Simulation summary

formula, space group, system, method, remark, net magnetic moment [μB per atom], observed
EuPtAl9, P63/mmc, -, PBE+U, -, 0.65, -
RePbSe₄, "P3m1, #156", pressurized to 0.5 GPa, LDA (VWN), -, 0.09, -
Mn2AuAl, Pmmm, -, DFT-LDA, -, 1.38, -
Ni₉PtFeMn, "P3m1, #156", -, GGA-PBE, -, 1.01, -
Fe₂Hf, "Fd3̄m, #227", "AFM, alternating (001) planes", GGA-PBEsol, -, 0.00, Fe2Hf (Fd-3m): net moment 1.12 μB/atom (at 4.2 K)
Fe₃Zr₂Ge, "P6₃/mmc, #194", -, GGA-PBE, -, 0.68, -
ReWTe₄, "P6̄m2, #187", pressurized to 0.5 GPa, HSEsol, -, 0.15, -
FePd, R-3m, -, r²SCAN, -, 1.69, "FePd (disordered fcc, Fm-3m): saturation moment per atom 1.5 μB (298 K, atomically disordered)"
NiRbCl₃, "P6₃/mmc, #194", under biaxial strain of -1.5% in the (0001) plane, GGA-PBE, -, 0.40, -
SnCuF₆, "P1̄, #2", -, HSEsol, -, 0.12, -
Co₂Mn₂N, "P4/mmm, #123", -, GGA-PBEsol, -, 1.16, -
L21 AlRu₂Cr, -, -, SCAN, not the ground state, 0.28, -
FeNa₄F₇, "F4̄3m, #216", -, r²SCAN, -, 0.42, -
Mn₂Sb₂O₅, "P3̄m1, #164", -, optB88-vdW, -, 1.11, -
skutterudite FeSb₃, -, fixed RhSb₃ cell, GGA-PBEsol, -, 0.25, -
PbSrRu2O6, Imm2, -, r²SCAN, -, 0.40, -
LuNi3Al2, P6/mmm, -, GGA-PBE, -, 0.00, -
NiPt₂FeSi₂, "R3̄m, #166", -, DFT-LDA, -, 0.51, -
FeCuSeTe, "Pmm2, #25", -, DFT-LDA, -, 0.71, -
VLaGe₄, "F222, #22", -, GGA-PBEsol, -, 0.11, -
Ni₂H, "R3̄m, #166", -, BLYP, -, 0.12, -
Fe3CoB4, Pm, +2% uniaxial strain along [001], r2SCAN+rVV10, -, 0.67, -
Co₂ZnMgF₁₀, "C2, #5", -, WC, -, 0.57, -
SrBaRu2O6, P4/mmm, -1.5% biaxial strain in the (001) plane, SCAN, -, 0.00, -
FeLu₄LiO₈, "Cmmm, #65", -, PBE+U, -, 0.00, -
ReMgSr₂O₆, "Fm3̄m, #225", [001]–[110] shear strain: +6.75%, r²SCAN, -, 0.10, -
ReSeS, "P6̄m2, #187", fixed WSeS cell, DFT-LDA, -, 0.00, -
Co₄Fe₉Mn₃, "Pmmm, #47", -0.75% strain applied along the [001] axis, GGA-PBE, -, 2.05, -
SnCdCu₂O₄, "P3̄m1, #164", under biaxial strain of -0.75% in the (0001) plane, DFT-LDA, -, 0.06, -
FeMnLa₂O₆, "P4/mmm, #123", pressurized to 5 GPa, GGA-PBEsol, doubtful, 0.59, -
high-temperature hexagonal CsCuCl3, P63/mmc, at 1 GPa, GGA-PBEsol, -, 0.20, -
Ni, Fm-3m, -, AM05, -, 0.64, saturation moment per atom 0.6 μB (bulk)